Simulation summary

At the r²SCAN level, the (11-22) Ti2Zr surface [P6/mmm, hexagonal] shows an E_vac − E_F of 3.7 eV.
At the derived from AMSET without the carriers' screening of phonons (r²SCAN's bands fitted to HSE06's, with spin-orbit coupling), and from the phonons' Boltzmann equation (r²SCAN+rVV10) level, Hg2GeSe4 [I-4, tetragonal] shows a maximum n-type thermoelectric figure of merit at 600 K (κ_L scaled from 300 K) of 0.323.
At the r²SCAN level, the (101) Ta5Ge3 surface [I4/mcm, tetragonal] shows a surface energy per unit area of 1.9 J/m^2.
According to r²SCAN+DMFT at 600 K with a fixed double counting, CoFeP [Pnma, orthorhombic] has a relative change in resistivity for a tenfold reduction in the assumed scattering rate of 6 %, a DMFT power factor in the paramagnetic state at 600 K of 0.1 μW/(cm K²) and a κ_e(600 K) from paramagnetic DMFT of 6.8 W/mK.
At the r²SCAN with independent particles and HSE06's gap level, Ga2Ca5As6 [Pbam, orthorhombic] shows a difference in optical absorption threshold between polarizations of 0.09 eV, an independent-particle electronic dielectric constant of 10.21, a theoretical maximum solar cell efficiency for a film 500 nm thick of 14.7 % and an abs. coeff. (589 nm) of 9.31 per μm.
At the Boltzmann equation in r²SCAN level, chalcopyrite BeGeAs2 shows a coherence fraction κ_C/(κ_P + κ_C) at room temperature from r2SCAN BTE calculations of 0.30 %, a ratio of maximum to minimum directional lattice thermal conductivity at room temperature from the Boltzmann transport equation with the r2SCAN functional of 1.03, a lattice thermal conductivity along the least conductive direction at room temperature (BTE, r2SCAN) of 45.17 W/mK, a mean relative spectral width of the phonon modes at room temperature from Boltzmann transport theory at the r²SCAN level of 0.24 % and an average lattice thermal conductivity at room temperature from the Boltzmann transport equation with r2SCAN of 46.10 W/mK.
According to r²SCAN, CdAs2 [I4122] has a crystallographic density D_x of 5.71 g cm⁻³, a ΔE vs. competing phases of -31 meV/atom and a cohesive energy per atom of 2.42 eV per atom. In experiments on CdAs2 (I4122), the density is 5.86 g/cm³ (293 K).
At the r²SCAN+rVV10 level, MgBeTe2 [I-42d] shows a bulk modulus B_0 of 48 GPa.
At the r²SCAN level, PdWTi2 [P4/mmm, tetragonal] shows a shear modulus G of 64 GPa and a Young's modulus of 171 GPa.
At the revTPSS level, Ir4Tc [I4/m, tetragonal] shows a cell volume per atom of 14 Å³/atom.
At the r²SCAN level, Sc2UO6 [P42/mnm] shows a cell volume per atom of 13 Å³/atom.
According to HSE06, MgSrH4 [Cmc2_1, orthorhombic] has a computed E_g^dir of 4.26 eV.
According to HSE06, Gd2BaS4 [Pnma, orthorhombic] (remark: without scattering by spins) has an a-axis lattice thermal conductivity at room temperature (BTE, HSE06) of 1.74 W/mK, a κ_L along b at room temperature (BTE, HSE06) of 4.03 W/mK, a lattice part of the thermal conductivity parallel to c at room temperature (Boltzmann transport theory, HSE06 hybrid DFT) of 2.10 W/mK, an average lattice thermal conductivity without isotope scattering at room temperature from the Boltzmann transport equation using HSE06 of 2.64 W/mK and a HSE06 BTE lattice thermal conductivity κ_L in the best-conducting direction at room temperature of 4.03 W/mK.
According to r²SCAN+D4, β-V2O5 has a net spin moment of 0.0 μB/atom.
According to Boltzmann equation in r²SCAN+rVV10, SnInCuS4 thiospinel [Imma, orthorhombic] has a coherence fraction κ_C/(κ_P + κ_C) at room temperature from r2SCAN BTE calculations of 4.26 %, a ratio of maximum to minimum directional lattice thermal conductivity at room temperature from the Boltzmann transport equation with the r2SCAN functional of 1.27, a lattice thermal conductivity along the least conductive direction at room temperature (BTE, r2SCAN) of 4.32 W/mK, a mean relative spectral width of the phonon modes at room temperature from Boltzmann transport theory at the r²SCAN level of 2.30 %, an average lattice thermal conductivity at room temperature from the Boltzmann transport equation with r2SCAN of 4.98 W/mK and an average lattice thermal conductivity at room temperature for a grain size of 20 nm (r2SCAN+rVV10) of 1.5 W/mK.
At the r²SCAN level, PbBaSi2O6 [P2_1, monoclinic] shows a computed bandgap of 3.7 eV.
According to r²SCAN, GeSiSe3 [C2/m, monoclinic] has a r2SCAN electronic dielectric constant of 7.35.
According to HSE06 with independent particles, at long wavelengths, ordered Cu2Cd0.5Zn0.5SnS4 [P-42m, tetragonal] has a static birefringence Δn (HSE06, IPA) of 0.110 and a HSE06 independent-particle refractive index in the long-wavelength limit of 2.58.
At the r²SCAN+rVV10 level, Ho5PbTe4 [I4/m, tetragonal] shows a crystallographic density D_x of 8.97 g cm⁻³, a ΔE vs. competing phases of 8 meV/atom and a D(E_F) of 0.40 per eV per atom.
According to r²SCAN, Cr3Se8 [R-3] has a net spin moment of 0.7 μB/atom.
According to PBEsol, the (20-23) GaHfCu2 surface [P6_3/mmc, hexagonal] has a surface energy per unit area of 2.1 J/m^2.
At the HSE06 level, ZnK2Te2 [Ibam, orthorhombic] shows a computed E_g^dir of 3.09 eV. Experiment gives it a band gap of 3.0 eV (powder, optical).
At the r²SCAN level, IrV2C [P6_3/mmc, hexagonal] shows a crystallographic density D_x of 11.16 g cm⁻³, a ΔE vs. competing phases of 11 meV/atom, a cohesive energy per atom of 6.62 eV per atom and a D(E_F) of 0.62 per eV per atom.
At the r²SCAN level, Ag2CdGeTe4 [I-4] shows a lattice contribution to the thermal conductivity at room temperature, maximized over direction (Boltzmann equation, r2SCAN functional) of 1.11 W/mK, a Tr(κ_L)/3 of the isotopically pure material at room temperature (BTE, r2SCAN functional) of 1.10 W/mK, a four-phonon contribution to the total scattering rate of heat-carrying phonons at room temperature (BTE, r2SCAN) of 27.4 %, a phonon mean free path at which the normalized cumulative κ_L reaches 0.5 (BTE with r2SCAN, T = 300 K) of 61.5 nm, a lattice thermal conductivity along the a axis at room temperature from the Boltzmann transport equation with r2SCAN of 1.08 W/mK and a lattice contribution to the thermal conductivity along b at room temperature (Boltzmann transport, r2SCAN meta-GGA) of 1.08 W/mK.
According to r²SCAN, the (111) surface of Mg4AgZn [I422] has an E_vac − E_F of 3.8 eV.
At the r²SCAN level, Au4Rb3Cs12 [Im-3m, cubic] shows a bulk modulus B_0 of 4 GPa.
According to r²SCAN, barium monoferrite (BaFe2S4) [I4/m] has a net spin moment of 0.0 μB/atom.
At the HSE06+D3 level, HgK4P2 [R-3m, rhombohedral] shows a cell volume per atom of 33 Å³/atom. When HgK4P2 (R-3m) is measured, the volume is 35.78 Å³/atom (diffraction).
At the HSE06 level, hexagonal Y2O2S shows a net spin moment of 0.0 μB/atom.
At the PBEsol level, idealized high-cristobalite GaPO4 shows a bulk modulus B_0 of 119 GPa.
According to HSE06, Dy3BiO3 [C2/m] (remark: 4f levels left out) has a computed E_g^dir of 1.14 eV.
According to r²SCAN, from the Fermi surface, Cu15Ca2Li2 [R-3m, rhombohedral] has a directionally averaged Drude plasma energy of 5.31 eV.